HgPdSr2 (#225) by r²SCAN+rVV10 -> G-modulus 17 GPa, Young modulus 44 GPa
TiNb2C3 (C2/m), gap: HSE06 by Meep, on r²SCAN+rVV10 -> mask-induced best-focus difference between two pitches 5.9 nm, dense L/S contrast of the mask 94.4 %
Bi5Sn2Ba4 (#10) by Meep, on r²SCAN+rVV10 -> WGP extinction ratio at 193 nm 10.8 dB, optical transmission through the wire-grid polarizer (WGP) at 193 nm 25 %
Ti12Zr6O (#166) by DFT (r2SCAN) -> bulk modulus B_0 111 GPa
LiZnPS4 (I-4) by hybrid DFT (HSE06) -> calculated electronic band gap 3.8 eV [experiment: band gap = 3.38 eV (powder, optical gap)]
SnCdAg2Se3S (11-2) (#8) by r²SCAN+rVV10 -> surface energy per unit area 0.5 J/m²
HgGaAlSe4 (I-4) by HSE06+D3 -> calculated direct band gap 2.15 eV, ρ_calc 5.91 g/cm³, energy above the convex hull of competing phases 4 meV per atom
WTi3C4 (#166) by DFT (r2SCAN) -> cell volume per atom 10 Å³/atom
Sr2Zn3O5 (Amm2), (140) surface by DFT (r2SCAN) (remark: may be polar) -> surface energy per unit area 0.9 J/m²
Mg2ZnSe2S (Cmc21) by AMSET without the carriers' screening of phonons (r²SCAN's bands fitted to HSE06's, with spin-orbit coupling) -> fraction of electron scattering due to polar phonons in the pure crystal at 600 K 94 %, ratio of the maximum n-type power factor along the best axis to the worst-axis power factor at the same carrier concentration (AMSET, 600 K) 1.1, maximum n-type power factor along the best axis at 600 K (AMSET) 3.3 μW/(cm K²), electrical conductivity at an electron concentration of 10¹⁹ cm⁻³ and 600 K (AMSET) 76 S/cm, μ_n from AMSET at 600 K and 10¹⁹ electrons/cm³ 47 cm2/V·s
Mn2Sr2O5 (#55) by Boltzmann equation in r²SCAN+U (remark: without scattering by spins) -> κ_L,max/κ_L,min at 300 K from the r²SCAN+U phonon BTE 1.54, lowest directional κ_L at 300 K (r2SCAN+U, phonon BTE) 4.15 W m-1 K-1, r2SCAN+U direction-averaged lattice thermal conductivity κ_L at 300 K 5.01 W m-1 K-1
beta-GaAgO2 by DFT (r2SCAN) -> a-axis lattice thermal conductivity at 300 K (r2SCAN, phonon BTE) 0.74 W m-1 K-1, κ_L along b at 300 K (r2SCAN, phonon BTE) 0.99 W m-1 K-1, lattice thermal conductivity κ_L in the c direction at 300 K from the phonon BTE with the r2SCAN functional 0.85 W m-1 K-1, cutoff MFP giving half of the total lattice thermal conductivity at 300 K by the BTE with the r2SCAN meta-GGA 2.0 nm, r2SCAN-BTE orientationally averaged lattice thermal conductivity at 300 K in the isotopically pure limit 0.86 W m-1 K-1, 4-phonon to total scattering rate ratio for heat-carrying modes (phonon BTE, r2SCAN, 300 K) 32.5 %